Calculated properties

When titanium incorporated on the indium sublattice (Ti_In) (site 1 of 4) in triclinic In4Ga2PAs5 (P1) (1 in 12) is calculated with DFT-HSE06 (remark: doubtful), the theoretical widest gap in the density of states around E_F is 0.932 eV.
When tetragonal scheelite BVO is calculated with SCAN+rVV10, the theoretical widest gap in the density of states around E_F is 2.407 eV and the theoretical energy separation between the highest filled and lowest empty states is 2.407 eV.
We ran HISS on In2MnTeO8 (Cmmm) and found that its theoretical widest gap in the density of states around E_F is 2.784 eV, its theoretical energy separation between the highest filled and lowest empty states is 2.784 eV and its largest atomic spin magnetic moment is 2.815 Bohr magnetons.
When a neutral phosphorus vacancy (V_P) in rhombohedral KNa2Au3P2 (R-3m) (32-atom cell) is calculated with DFT-r2SCAN, the theoretical widest gap in the density of states around E_F is 0.550 eV and the theoretical energy separation between the highest filled and lowest empty states is 0.000 eV.
When Pt substituting for In in InNbO4 (P2/c) (1 in 8) is calculated with DFT-HSE06, the theoretical widest gap in the density of states around E_F is 1.898 eV, the theoretical energy separation between the highest filled and lowest empty states is 1.898 eV, the net spin magnetic moment per cell is 1 Bohr magnetons and the largest atomic spin magnetic moment is 0.577 Bohr magnetons.
When silicon incorporated on the aluminum sublattice (Si_Al) in tetragonal AgAlSe2 (silver aluminium selenide) (P42/m) (1 in 8) is calculated with DD-r2SCANH, the theoretical widest gap in the density of states around E_F is 2.199 eV, the theoretical energy separation between the highest filled and lowest empty states is 1.515 eV, the net spin magnetic moment per cell is 1 Bohr magnetons and the largest atomic spin magnetic moment is 0.200 Bohr magnetons. In the lab, undoped AgAlSe2 (I-42d) shows a band gap of 2.55 eV.
We ran DFT-HSE06 on a neutral O interstitial in Tl2SeI4 (I4/mmm) (28-atom cell) and found that its theoretical widest gap in the density of states around E_F is 1.852 eV and its theoretical energy separation between the highest filled and lowest empty states is 1.852 eV.
When zinc incorporated on the aluminum sublattice (Zn_Al) (site 3 of 3) in triclinic ordered In0.2Ga0.2Al0.6Sb (P1) (1 in 9) is calculated with DFT-r2SCAN, the theoretical widest gap in the density of states around E_F is 0.987 eV and the theoretical energy separation between the highest filled and lowest empty states is 0.000 eV.
When cadmium incorporated on the indium sublattice (Cd_In) (site 3 of 4) in monoclinic Y3ScIn4N8 (Cm) (1 in 8) is calculated with DFT-HSE06, the theoretical widest gap in the density of states around E_F is 1.477 eV, the theoretical energy separation between the highest filled and lowest empty states is 0.000 eV, the net spin magnetic moment per cell is 1 Bohr magnetons and the largest atomic spin magnetic moment is 0.261 Bohr magnetons.
When indium incorporated on the silicon sublattice (In_Si) in orthorhombic silicon diselenide (1 in 16) is calculated with vdW-DF-C09, the theoretical widest gap in the density of states around E_F is 1.897 eV and the theoretical energy separation between the highest filled and lowest empty states is 0.000 eV. As measured, undoped SiSe2 (phase not stated) has a band gap of 2.4 eV.
When Mo substituting for Ag in Ag2O3 (Fdd2) (1 in 12) is calculated with DFT-HSE06, the theoretical widest gap in the density of states around E_F is 1.173 eV and the theoretical energy separation between the highest filled and lowest empty states is 0.000 eV.
We ran HSE12s on Pd substituting for Pt (6-fold site) in PtI3 (C2/c) (1 in 8) and found that its theoretical widest gap in the density of states around E_F is 0.809 eV and its theoretical energy separation between the highest filled and lowest empty states is 0.809 eV.
When bismuth incorporated on the sulfur sublattice (Bi_S) in trigonal ordered AlTe0.25Se0.5S0.25 (P3m1) (1 in 4) is calculated with rev-vdW-DF2 (remark: doubtful: the moment doesn't fit the electron count, so bands are partly filled on this k-mesh), the theoretical widest gap in the density of states around E_F is 0.682 eV and the theoretical energy separation between the highest filled and lowest empty states is 0.000 eV.
We ran PBEsol+D3(BJ) on a neutral arsenic-on-antimony antisite (As_Sb) (site 2 of 2) in monoclinic Ga7P4AsSb2 (Cm) (28-atom cell) and found that its theoretical widest gap in the density of states around E_F is 0.372 eV and its theoretical energy separation between the highest filled and lowest empty states is 0.372 eV.
When antimony incorporated on the sulfur sublattice (Sb_S) in rhombohedral IrSF (R3m) (1 in 16) is calculated with HSE06+D3(BJ), the theoretical widest gap in the density of states around E_F is 1.878 eV and the theoretical energy separation between the highest filled and lowest empty states is 0.000 eV.
We ran DFT-HSE06 on ferroelectric LiNbO3 (R3c) and found that its theoretical widest gap in the density of states around E_F is 5.046 eV and its theoretical energy separation between the highest filled and lowest empty states is 5.046 eV. When it is measured, the band gap is 4.19 eV (ultraviolet reflectivity).
When tetragonal GeS2 (germanium(IV) sulfide) (I-42d) is calculated with DFT-HSE06, the theoretical widest gap in the density of states around E_F is 3.724 eV and the theoretical energy separation between the highest filled and lowest empty states is 3.724 eV. As measured, GeS2 (amorphous) has an optical gap of 3.15 eV.
We ran mBEEF on 2H-YCuO2 (P63/mmc) and found that its theoretical widest gap in the density of states around E_F is 3.128 eV and its theoretical energy separation between the highest filled and lowest empty states is 3.128 eV. As measured, YCuO2 (phase not stated) has an optical gap of 3.5 eV.
We ran DFT-r2SCAN on monoclinic CaSb2O4 (C2/m) and found that its theoretical widest gap in the density of states around E_F is 3.071 eV and its theoretical energy separation between the highest filled and lowest empty states is 3.071 eV.
We ran DFT-HSE06 on a neutral native cesium interstitial (Cs_i) in tetragonal Cs2BiCl5 (I4mm) (32-atom cell) and found that its theoretical widest gap in the density of states around E_F is 2.578 eV, its theoretical energy separation between the highest filled and lowest empty states is 1.552 eV, its net spin magnetic moment per cell is 1 Bohr magnetons and its largest atomic spin magnetic moment is 0.390 Bohr magnetons.
When a neutral silicon-on-germanium antisite (Si_Ge) in hexagonal GeSi5 (P-6m2) (48-atom cell) is calculated with WC, the theoretical widest gap in the density of states around E_F is 0.261 eV and the theoretical energy separation between the highest filled and lowest empty states is 0.261 eV.
When a neutral calcium vacancy (V_Ca) (site 2 of 2) in hexagonal Ca3As2P (P-62m) (36-atom cell) is calculated with DFT-HSE06 (remark: doubtful: a missing or small moment may come from starting with too little spin, or none), the theoretical widest gap in the density of states around E_F is 0.467 eV and the theoretical energy separation between the highest filled and lowest empty states is 0.000 eV.
When tin incorporated on the silicon sublattice (Sn_Si) in monoclinic HfSi2O6 (C2/c) (12.5% Sn) is calculated with DFT-PBEsol, the theoretical widest gap in the density of states around E_F is 4.214 eV and the theoretical energy separation between the highest filled and lowest empty states is 4.214 eV.
We ran HSE06+D3(BJ) on a neutral antimony-on-tellurium antisite (Sb_Te) (site 3 of 8) in trigonal Bi2Sb4SeTe8 (P3m1) (45-atom cell) and found that its theoretical widest gap in the density of states around E_F is 0.390 eV and its theoretical energy separation between the highest filled and lowest empty states is 0.000 eV.